Calculations on In₃VO₇ in R3m (+1% biaxial strain in the (0001) plane) with r2SCAN yield a volume of 15.0 Å³ per atom. Calculations on HgZn₂Cd₂STe₄ in P1 with PET-OMat-S (machine-learned potential) yield a volume of 31.3 Å³ per atom. With PBEsol, we obtain for TiWAlC in P6̄m2 (-1% uniaxial strain along [1-100]) a volume of 13.1 Å³ per atom. With HSE06, we obtain for NaYbO₂ in R3̄m a volume of 13.1 Å³ per atom. With PBEsol, we obtain for SrAg3Al2 in P6/mmm (+3% uniaxial strain along [0001]) a volume of 20.3 Å³ per atom. Calculations on MgAg5Zn2 in I4/mmm with r2SCAN yield a volume of 16.6 Å³ per atom. Calculations on Ti2Nb2WRu3 in P4mm (P4mm order with 17% unlike pairs) with PBEsol yield a volume of 15.1 Å³ per atom. With r2SCAN, we obtain for wolframite indium niobate (-1% biaxial strain in the (001) plane) a volume of 12.0 Å³ per atom. In the lab, unstrained InNbO4 (P2/c) shows a volume of 11.96 Å³/atom (diffraction). Calculations on ScAg₂SbS₄ in P2/m with r2SCAN yield a volume of 20.3 Å³ per atom. With SevenNet-0 (machine-learned potential), we obtain for CoNi₂Si₂ in I4/mmm a volume of 12.4 Å³ per atom. Calculations on ScZr₅ in Cm (at 1 GPa) with SevenNet-0 (machine-learned potential) yield a volume of 23.3 Å³ per atom. With SevenNet-l3i5 (machine-learned potential), we obtain for NiAu2In3 in P3m1 a volume of 21.6 Å³ per atom.